First-principles data

compound & symmetry & case & lab value & method & calculated min. direct gap [eV] \\
\hline
delafossite AgAlO2 & R-3m & - & - & LDA & 2.779 \\
HfSiGe2O8 & #2 & - & - & HSE06@PBE & 3.887 \\
willemite-II Si3N4 & - & -1% biaxial strain in the (001) plane & unstrained Si3N4 (Fd-3m): band gap 5.05 eV & GFN1-xTB (tight binding) & 4.847 \\
ordered Sn0.25Si0.75O2 & #156 & - & - & HSE06@PBE & 5.229 \\
TlBr & - & isolated sheet, +0.8% biaxial strain in its plane & - & HSE06@PBE & 3.829 \\
Mo4Te3S5 & Cm & -0.5% biaxial strain in the (100) plane & - & HSE06@PBE & 1.365 \\
ordered BeI1.25Br0.75 & #1 & -0.5% biaxial strain in the (001) plane & - & r2SCAN+D3(BJ) & 4.903 \\
Pb2ZrSnO6 & #107 & - & - & PBE & 2.703 \\
ordered W0.75Mo0.25S0.25Se1.75 & #156 & - & - & PBE+rVV10L & 1.210 \\
SiGeN2O & #4 & - & - & PBEsol & 3.732 \\
orthorhombic perovskite RbNbO3 & - & -2.4% uniaxial strain along [001] & - & rev-vdW-DF2 & 2.852 \\
Zn2HfSnO6 & #14 & +3% biaxial strain in the (010) plane & - & HSE06@PBE & 3.740 \\